Within a learned potential, harmonic, on a structure that the potential relaxed and DFT didn't, cubic LiBH4 (P213) is found to have a minimum optical mode frequency at Γ from a machine-learning force field (MLFF, imaginary modes negative) of 18 1/cm, an ω_max(Γ) (MLIP, no LO-TO splitting) of 2502 1/cm, a lowest phonon frequency at cell-doubling wavevectors from a machine-learning potential (negative if imaginary) of 67 1/cm, a MLIP minimum phonon frequency ω_min (negative if imaginary, otherwise 0) of 0 1/cm, a maximum phonon frequency (machine-learning potential) of 2504 1/cm and a mean phonon frequency ⟨ω⟩ (MLIP) of 1010 1/cm. monoclinic WTeO6 (P21/c) (element: Te) was studied in a learned potential, harmonic, on a structure that the potential relaxed and DFT didn't, where its minimum optical mode frequency at Γ from a machine-learning force field (MLFF, imaginary modes negative) equals 65 1/cm, its ω_max(Γ) (MLIP, no LO-TO splitting) equals 1007 1/cm, its lowest phonon frequency at cell-doubling wavevectors from a machine-learning potential (negative if imaginary) equals 53 1/cm, its MLIP minimum phonon frequency ω_min (negative if imaginary, otherwise 0) equals 0 1/cm, its maximum phonon frequency (machine-learning potential) equals 1014 1/cm and its mean phonon frequency ⟨ω⟩ (MLIP) equals 417 1/cm. monoclinic LiCa2SiN3 (C2/m) was studied in a learned potential, harmonic, on a structure that the potential relaxed and DFT didn't, where its minimum optical mode frequency at Γ from a machine-learning force field (MLFF, imaginary modes negative) equals -5 1/cm, its ω_max(Γ) (MLIP, no LO-TO splitting) equals 898 1/cm, its lowest phonon frequency at cell-doubling wavevectors from a machine-learning potential (negative if imaginary) equals -43 1/cm, its MLIP minimum phonon frequency ω_min (negative if imaginary, otherwise 0) equals -43 1/cm and its maximum phonon frequency (machine-learning potential) equals 1011 1/cm. tetragonal Sr2VO3N (I4mm) was studied in a learned potential, harmonic, on a structure that the potential relaxed and DFT didn't, where its minimum optical mode frequency at Γ from a machine-learning force field (MLFF, imaginary modes negative) equals -99 1/cm, its ω_max(Γ) (MLIP, no LO-TO splitting) equals 872 1/cm, its lowest phonon frequency at cell-doubling wavevectors from a machine-learning potential (negative if imaginary) equals -96 1/cm, its MLIP minimum phonon frequency ω_min (negative if imaginary, otherwise 0) equals -99 1/cm and its maximum phonon frequency (machine-learning potential) equals 919 1/cm. CsNi2Sb2 (C2/m) was studied in a learned potential, harmonic, on a structure that the potential relaxed and DFT didn't, where its minimum optical mode frequency at Γ from a machine-learning force field (MLFF, imaginary modes negative) equals 40 1/cm, its ω_max(Γ) (MLIP, no LO-TO splitting) equals 260 1/cm, its lowest phonon frequency at cell-doubling wavevectors from a machine-learning potential (negative if imaginary) equals 22 1/cm, its MLIP minimum phonon frequency ω_min (negative if imaginary, otherwise 0) equals 0 1/cm, its maximum phonon frequency (machine-learning potential) equals 260 1/cm and its mean phonon frequency ⟨ω⟩ (MLIP) equals 130 1/cm. tetragonal TaMoRuSb (P4/nmm) (element: Sb) was studied in a learned potential, harmonic, on a structure that the potential relaxed and DFT didn't, where its minimum optical mode frequency at Γ from a machine-learning force field (MLFF, imaginary modes negative) equals 84 1/cm, its ω_max(Γ) (MLIP, no LO-TO splitting) equals 256 1/cm, its lowest phonon frequency at cell-doubling wavevectors from a machine-learning potential (negative if imaginary) equals 58 1/cm, its MLIP minimum phonon frequency ω_min (negative if imaginary, otherwise 0) equals 0 1/cm, its maximum phonon frequency (machine-learning potential) equals 274 1/cm and its mean phonon frequency ⟨ω⟩ (MLIP) equals 157 1/cm. Within a learned potential, harmonic, on a structure that the potential relaxed and DFT didn't, hexagonal CdB21N21 (P-6) (element: Cd) is found to have a minimum optical mode frequency at Γ from a machine-learning force field (MLFF, imaginary modes negative) of 3 1/cm, an ω_max(Γ) (MLIP, no LO-TO splitting) of 1428 1/cm, a lowest phonon frequency at cell-doubling wavevectors from a machine-learning potential (negative if imaginary) of -1 1/cm and a maximum phonon frequency (machine-learning potential) of 1653 1/cm. When Na2C2O4 (P21/c) is measured, the highest zone-centre phonon is 1643 cm⁻¹ (Raman microprobe). Na2C2O4 (I41/amd) was studied in a learned potential, harmonic, on a structure that the potential relaxed and DFT didn't, where its minimum optical mode frequency at Γ from a machine-learning force field (MLFF, imaginary modes negative) equals 116 1/cm, its ω_max(Γ) (MLIP, no LO-TO splitting) equals 1623 1/cm, its lowest phonon frequency at cell-doubling wavevectors from a machine-learning potential (negative if imaginary) equals 73 1/cm, its MLIP minimum phonon frequency ω_min (negative if imaginary, otherwise 0) equals 0 1/cm, its maximum phonon frequency (machine-learning potential) equals 1699 1/cm and its mean phonon frequency ⟨ω⟩ (MLIP) equals 547 1/cm. Within a learned potential, harmonic, on a structure that the potential relaxed and DFT didn't, orthorhombic KTaB2O6 (Pmc21) is found to have a minimum optical mode frequency at Γ from a machine-learning force field (MLFF, imaginary modes negative) of -87 1/cm, an ω_max(Γ) (MLIP, no LO-TO splitting) of 1550 1/cm, a lowest phonon frequency at cell-doubling wavevectors from a machine-learning potential (negative if imaginary) of -94 1/cm, a MLIP minimum phonon frequency ω_min (negative if imaginary, otherwise 0) of -94 1/cm and a maximum phonon frequency (machine-learning potential) of 1552 1/cm. Within a learned potential, harmonic, on a structure that the potential relaxed and DFT didn't, cubic Sr3AsCl3 (Pm-3m) (element: Sr) is found to have a minimum optical mode frequency at Γ from a machine-learning force field (MLFF, imaginary modes negative) of 62 1/cm, an ω_max(Γ) (MLIP, no LO-TO splitting) of 189 1/cm, a lowest phonon frequency at cell-doubling wavevectors from a machine-learning potential (negative if imaginary) of 42 1/cm, a MLIP minimum phonon frequency ω_min (negative if imaginary, otherwise 0) of 0 1/cm, a maximum phonon frequency (machine-learning potential) of 237 1/cm and a mean phonon frequency ⟨ω⟩ (MLIP) of 124 1/cm.